First-principles data

M'-YTaO4 in P2/c, at 5 GPa by DFT (PBE) -> maximum first-shell bond length around yttrium 2.491 Å, volume change -3.471 %
rhombohedral ZrSiC<sub>2</sub> in R3m, No. 160 by DFT (PBE) -> E<sub>form</sub> 0.0 eV per atom
trigonal MgHgS<sub>2</sub> in P3m1, No. 156 by DFT (PBE) -> calculated density 4.797 g/cm^3, average nearest-neighbour interatomic distance 2.506 Å, lattice parameter a 4.148 Å, c 6.713 Å, average Mg-site bond length (4 nearest neighbors) 2.489 Å
monoclinic Ge<sub>2</sub>Si<sub>3</sub>C<sub>5</sub> in Cm, No. 8 by DFT (PBE) -> average volume per atom 11 Å3/atom
orthorhombic ScTaO<sub>4</sub> (scandium tantalate) in Cmmm, No. 65 by MACE-MPA-0 (machine-learned potential) -> B<sub>0</sub> 187 GPa
orthorhombic TiZrSr<sub>2</sub>O<sub>6</sub> in Amm2, No. 38 by MACE-MPA-0 (machine-learned potential) -> lowest Γ-point phonon frequency excluding acoustic modes (imaginary reported as negative) 62.34 cm-1
Lu5Mn6Co13 in R-3m by DFT (PBE) -> highest spin moment of any atom 1.520 Bohr magnetons
tetragonal ZrHfSi<sub>2</sub>O<sub>8</sub> in I-4m2, No. 119 by DFT (PBEsol) -> average volume per atom 11 Å3/atom
trigonal Bi<sub>2</sub>Mg<sub>2</sub>Ba in P-3m1, No. 164, +3% biaxial strain in (0001), no Poisson relaxation by PBE+D3(BJ) -> calculated bandgap 0.4 eV
trigonal PtTiSSe<sub>3</sub> in P3m1, No. 156 by PBE+D3(BJ) -> average volume per atom 20 Å3/atom
alpha-tin selenide, biaxial ε<sub>∥</sub> = -2.4%, (100) plane by rev-vdW-DF2 -> lowest Γ-point phonon frequency excluding acoustic modes (imaginary reported as negative) 27.02 cm-1
monoclinic Ag<sub>8</sub>LuRbSb<sub>4</sub> in C2/m, No. 12 by DFT (PBE) -> lattice parameter a 17.29 Å, length of lattice vector b 4.554 Å, c 8.714 Å, calculated density 8.158 g/cm^3, average nearest-neighbour interatomic distance 2.897 Å, angle between the a and c axes of the conventional cell 107.1 degrees
triclinic BiVCdO<sub>6</sub> in P-1, No. 2 by DFT (PBEsol) -> calculated E<sub>g</sub> (direct) 0.851 eV
hexagonal Zr<sub>5</sub>HfN<sub>6</sub> in P-6m2, No. 187 by DFT (PBE) -> average volume per atom 12 Å3/atom
triclinic MoKS<sub>2</sub> in P-1, No. 2 by DFT (PBEsol) (remark: doubtful) -> hole eff. mass (directional harmonic avg.) 2.244 m_0
zinc hafnium tin oxide Zn2HfSnO6 in #146, +1.5% shear strain between [0001] and [11-20] by r2SCAN meta-GGA (remark: doubtful) -> hole eff. mass (directional harmonic avg.) 3.334 m_0
orthorhombic In<sub>2</sub>ScY<sub>3</sub>N<sub>6</sub> in Pmmm, No. 47 by r2SCAN meta-GGA -> average volume per atom 14 Å3/atom
monoclinic TiZrSi<sub>2</sub> in P2<sub>1</sub>/m, No. 11 by SCAN (remark: doubtful: it includes the strain energy of another functional's geometry) -> E<sub>form</sub> -0.8 eV per atom
In2BSbAs2 in Imm2, -1.5% biaxial strain in the (001) plane by DFT (PBEsol) -> lattice parameter a 3.990 Å, length of lattice vector b 11.92 Å, c 6.020 Å, calculated density 5.940 g/cm^3, average nearest-neighbour interatomic distance 2.295 Å, shortest B–neighbor distance in the first coordination shell 2.066 Å
O3-ScNaO<sub>2</sub> in R-3m, No. 166 by MACE-MPA-0 (machine-learned potential) -> average volume per atom 12 Å3/atom [experiment: volume = 11.77 Å³/atom (diffraction)]
LaYTaNbO8 in P2 by MACE-MPA-0 (machine-learned potential) -> B<sub>0</sub> 131 GPa
rhombohedral AlTi<sub>3</sub>N<sub>4</sub> in R-3m, No. 166 by r2SCAN meta-GGA -> average volume per atom 9 Å3/atom
orthorhombic GeSi<sub>5</sub> in Pmma, No. 51, uniaxially strained by -2.4% along [010] by GFN1-xTB (tight binding) -> strain energy per atom 5.018 meV per atom, stress along the uniaxial loading direction (positive for tension) -3.028 GPa
monoclinic Ta<sub>2</sub>InLuO<sub>8</sub> in P2, No. 3, biaxial ε<sub>∥</sub> = -1.5%, (001) plane by HSE06@PBE -> calculated E<sub>g</sub> (direct) 5.722 eV
Ba2OTe in R-3m by DFT (PBE) -> mean high-frequency relative permittivity 5.988, long-wavelength index of refraction (isotropic average) 2.447, lowest Γ-point phonon frequency excluding acoustic modes (imaginary reported as negative) 17.38 cm-1
In2GaAs3 in P63mc, +1% biaxial strain in the (0001) plane by DFT-LDA -> average volume per atom 26 Å3/atom
cubic SiGa in F-43m, No. 216 by PET-OMAD-S (machine-learned potential) -> relative energy vs. the I-4m2 polymorph 134.0 meV per atom
tetragonal AlGa<sub>3</sub>P<sub>4</sub> in P-4m2, No. 115 by HSE06@PBE -> calculated E<sub>g</sub> (direct) 2.273 eV
trigonal AlGa<sub>2</sub>AsSb<sub>2</sub> in P3m1, No. 156 by DFT (PBE) (remark: doubtful: the gap is so narrow that the bands may be inverted) -> m<sub>e</sub>* 0.05 m_0
orthorhombic ZnMg<sub>3</sub>Si<sub>2</sub>O<sub>8</sub> in Pmc2<sub>1</sub>, No. 26 by SevenNet-l3i5 (machine-learned potential) -> B<sub>0</sub> 119 GPa
CsCrFe4O7 in Cmc21 by r2SCAN meta-GGA -> highest spin moment of any atom 3.750 Bohr magnetons
HfSiO4 in Cmmm, on the lattice of TiSiO4 by DFT (PBEsol) -> lowest Γ-point phonon frequency excluding acoustic modes (imaginary reported as negative) -81.12 cm-1, mean high-frequency relative permittivity 4.294 [experiment: unstrained HfSiO4 (phase not stated): electronic permittivity = 3.8]